* trigonal Zr2CN in P-3m1, no. 164: r2SCAN electronic DOS in a window of about ±0.4 eV centered on the Fermi energy 0.220 states/eV per atom
* K6ZnSe4 in P63mc, at 1 GPa: r2SCAN relative volume change -4.147 %
* monoclinic ordered Ta0.4Nb0.6N in C2/m, no. 12: PET-OMat-S (machine-learned potential) mean atomic volume 11.0 Å³/atom
* hexagonal InGaBiCl in P63mc, no. 186: AM05 (remark: doubtful: it includes the strain energy of another functional's geometry) formation energy per atom -0.26 eV per atom
* monoclinic Ga3LuO6 in Cm, no. 8: HSE06@PBE calculated E_g^dir 4.505 eV
* trigonal ordered Sn0.5Si0.5C in P3m1, no. 156: PBE average electron effective mass 0.41 m0
* ordered W0.75Mo0.25S2, two-dimensional crystal, +2% uniaxial strain in its plane, at right angles to a shortest lattice vector: GFN1-xTB (tight binding) ΔE vs. the undeformed cell 3.707 meV atom⁻¹, 2D uniaxial stress σ (positive in tension) 1.936 N/m
* tetragonal ordered Sc0.5In0.5N in P4/mmm, no. 123: PBE+D3(BJ)-ATM (remark: doubtful) one-third of the trace of the high-frequency dielectric tensor 10.38
* tetragonal ordered Zr0.75Hf0.25S2 in P-4m2, no. 115: PBE calculated E_g^dir 0.828 eV
* monoclinic WTiNb2O8 in Pm, no. 6, +1% uniaxial strain along [001]: PBEsol longest W bond length in the first coordination shell 2.047 Å, average transverse strain -0.416 %
* orthorhombic ordered Sc0.8Ga0.2N in Immm, no. 71: PBEsol polycrystalline transverse sound velocity 5.419 km/s, θ_D from the mean sound velocity 807.0 K
* Ba2FeMoSe6 in I4/m: LDA (remark: doubtful: the average over energy may be far from the value at the Fermi level itself, and can even change the other way) electronic DOS in a window of about ±0.2 eV centered on the Fermi energy 0.573 states/eV per atom
* trigonal Ta3Ti2WN6 in P3, no. 143, +2.4% biaxial strain in the (0001) plane: LDA mean atomic volume 11.0 Å³/atom
* tetragonal Ca3Cu2O4Cl2 in I4/mmm, no. 139, -0.5% biaxial strain in the (001) plane: PBE unit cell dimension a 3.860 Å, cell length c 22.17 Å, mass per unit volume 3.843 g/cm3, average nearest-neighbor distance ⟨d_NN⟩ 2.253 Å, shortest bond length from O to its first coordination sphere 1.932 Å, longest O bond length in the first coordination shell 1.932 Å; vs expt.: unstrained Ca3Cu2O4Cl2 (I4/mmm): a = 3.863 Å (powder)
* rhombohedral NaAgCl2 in R-3m, no. 166: PBE+D3(BJ)+SOC average electron effective mass 0.36 m0
* orthorhombic HfTaSi in Amm2, no. 38, +3% uniaxial strain along [010]: PBEsol electronic DOS in a window of about ±0.2 eV centered on the Fermi energy 0.726 states/eV per atom
* HgZn5S5Te in P3m1: Stillinger-Weber (force field) (remark: without LO-TO splitting) highest Γ-point phonon frequency 463 1/cm
* monoclinic ordered Ga0.5Al0.5As0.25Sb0.75 in Pm, no. 6: PBE formation energy per atom -0.20 eV per atom
* rhombohedral InGaO3 in R32, no. 155, +1% biaxial strain in the (0001) plane: PBEsol unit cell dimension a 5.337 Å, cell length c 13.79 Å, mass per unit volume 6.814 g/cm3, average nearest-neighbor distance ⟨d_NN⟩ 2.040 Å, shortest bond length from In to its first coordination sphere 2.101 Å, longest In bond length in the first coordination shell 2.287 Å
* trigonal TaPb2CGe2 in P3m1, no. 156: PBE electronic DOS in a window of about ±0.2 eV centered on the Fermi energy 0.522 states/eV per atom
* rhombohedral Bi3Sb5 in R3m, no. 160, +2.25% shear strain between [0001] and [11-20]: PBE ΔE vs. the undeformed cell 1.169 meV atom⁻¹, shearing stress 0.429 GPa
* rhombohedral ordered Si0.5Ge0.5 in R-3m, no. 166: Tersoff (force field) (remark: without LO-TO splitting) highest Γ-point phonon frequency 506 1/cm; vs expt.: Si0.5Ge0.5 (diamond-type random alloy, Fd-3m): highest zone-centre phonon = 490 cm⁻¹ (film, 300 K, Raman scattering)
* SnW2S3Se3, two-dimensional crystal: r2SCAN (remark: doubtful) work function 5.71 eV
* orthorhombic AuAg9In2 in Cmmm, no. 65, at 6 GPa: LDA electronic DOS in a window of about ±0.4 eV centered on the Fermi energy 0.281 states/eV per atom